First-principles data

compound  symmetry  system  theory  remark  result  measured
ZrNBr  -  2D sheet, +1% in-plane biaxial strain  DFT-LDA  -  reciprocal of the direction-averaged inverse hole effective mass 1.672 mₑ; strain energy 2.732 meV/atom; average in-plane stress (tensile positive) 2.284 N/m  -
LaFe2P2  I4/mmm  -  DFT (PBE)  -  electronic DOS in a window of about ±0.2 eV centered on the Fermi energy 0.750 states/eV per atom; unscreened plasma energy averaged over polarisation directions 3.893 eV; intraband plasma frequency ω_p (E ∥ ab) 3.479 eV; c-axis Drude plasma frequency 4.612 eV; mean ρ_0 × λ over crystal directions 11.66 10⁻¹⁶ Ω m²; in-plane ρ_0 × λ (⊥ c) 14.81 10⁻¹⁶ Ω m²  -
Au2Bi  P63/mmc  external pressure of 1 GPa  PBE+D3  -  computed bandgap energy 0.00 eV  Au2Bi (phase not stated) at ambient pressure: band gap 0 eV (a metal, no gap)
W3MoS4Se4  P-6m2  -  SevenNet-0 (machine-learned potential)  doubtful: it includes the strain energy of another functional's geometry  formation enthalpy -0.73 eV/atom  -
W  Im-3m  -  r2SCAN meta-GGA  -  cell volume per atom 16.0 Å3/atom  volume 15.85 Å³/atom (298 K, diffraction)
Zr2SiO3  P-6m2  -  MACE-MPA-0 (machine-learned potential)  doubtful: it relaxed to a cell whose proportions differ from the given one's by over 8%  cell volume per atom 15.8 Å3/atom  -
PbCl2-type BaBr2  -  external pressure of 8 GPa  HSE06@PBE  -  computed bandgap energy 4.97 eV  -
PbGeSi2O8  C2  -  r2SCAN meta-GGA  doubtful  reciprocal of the direction-averaged inverse hole effective mass 3.705 mₑ  -
CoRh2CuAl8  Cmmm  -  CHGNet 0.3.0 (machine-learned potential)  -  cell volume per atom 16.1 Å3/atom  -
MoSeTe  P-6m2  +2.25% biaxial strain in the (0001) plane  r2SCAN meta-GGA  doubtful: the gap is so narrow that the bands may be inverted  reciprocal of the direction-averaged inverse hole effective mass 0.798 mₑ  -
Mg2SnSiO6  R3  +1.5% [0001] uniaxial strain  rigid-ion Morse (force field)  -  strain energy 1.636 meV/atom; σ_uniaxial (tensile > 0) 3.349 GPa  -
Pb4S2SeTe  C2/m  -  MACE-MPA-0 (machine-learned potential)  -  formation enthalpy -0.51 eV/atom  -
YBiIn2O6  P-3m1  -  DFT (PBEsol)  -  frequency of the lowest Γ-point optical mode (negative values denote imaginary frequencies) 26.33 cm^-1  -
ScGaO3  C2/m  (010)-plane biaxial strain: -1.2%  DFT (PBE)  -  cell volume per atom 12.0 Å3/atom  -
PtNiGeSi  Pmc21  -  MACE-MPA-0 (machine-learned potential)  -  incompressibility 144 GPa  -
Ba3ZrTi2O9  P4/mmm  (100)-plane biaxial strain: -3%  DFT (PBEsol)  -  conduction-band effective mass 0.62 mₑ  -